Within r²SCAN, SrCa₂Mg₆N₆ (P-31m, #162) is found to have an average volume per atom of 14 Å3/atom.

BaGaSiH (P3m1, #156) was studied in r2SCAN+D3, where its ΔEf equals -0.5 eV atom⁻¹.

Sr2IrSiC6 (P-6m2) was studied in GGA-PBEsol, where its magnetic moment per atom equals 0.0 Bohr magnetons per atom.

Tl2IBr (P63/mmc) was studied in r²SCAN, where its ΔEf equals -0.9 eV atom⁻¹.

TiOCl (Pmmn, #59) was studied in r²SCAN, where its maximum atomic magnetic moment μ_max equals 0.65 μ_B, its μ_0M_s equals 0.00 T and its FM stabilisation energy against the most favourable competing order equals -21 meV per magnetic atom.

PdCuBe2 (Fm-3m) was studied in r²SCAN, where its average volume per atom equals 10 Å3/atom.

CsY(SeO₃)₂ (Pa-3, #205) was studied in r²SCAN, where its magnetic moment per atom equals 0.0 Bohr magnetons per atom.

alpha-PdCl₂ (temperature: 600, doping: 21) was studied in a relaxation time of 10 fs in r2SCAN with spin-orbit coupling, where its peak thermoelectric power factor (PF) for electrons at 600 K with a constant relaxation time of 10 fs equals 48.2 μW/(cm K²) and its maximum p-type power factor at 600 K (τ = 10 fs) equals 39.2 μW/(cm K²).

KCuBeSiSe₄ (Ama2, #40) was studied in r2SCAN+rVV10, where its electron density-of-states effective mass equals 1.53 m_e, its effective electron mass mn* in the direction of lowest mass equals 0.55 m_e, its electron effective mass in the heaviest direction equals 3.73 m_e, its CB to CB+1 separation ΔE at the CBM k-point equals 0.88 eV, its DOS effective mass md* for holes equals 1.99 m_e and its minimum eigenvalue of the hole effective-mass tensor equals 0.30 m_e.

Within r²SCAN, Rh₂Sb (Pnma, #62) is found to have an average volume per atom of 16 Å3/atom. When it is measured, the volume is 15.89 Å³/atom (diffraction).

Within r²SCAN, Ga₂GeO₅ (C2/m, #12) is found to have a decomposition energy (negative if stable) of 30 meV/atom.

AlSbO₄ (I4₁md, #109) was studied in a calculation of effective masses (r2SCAN on HSE06's structure, without spin-orbit coupling), where its minimum eigenvalue of the hole effective-mass tensor equals 1.32 m_e, its hole effective mass in the heaviest direction equals 1.92 m_e, its splitting between the top two valence bands at the VBM equals 0.70 eV, its minimum energy separation to the next conduction band for states near the CBM equals 2.38 eV and its minimum VB1–VB2 splitting over states near the VBM equals 0.61 eV.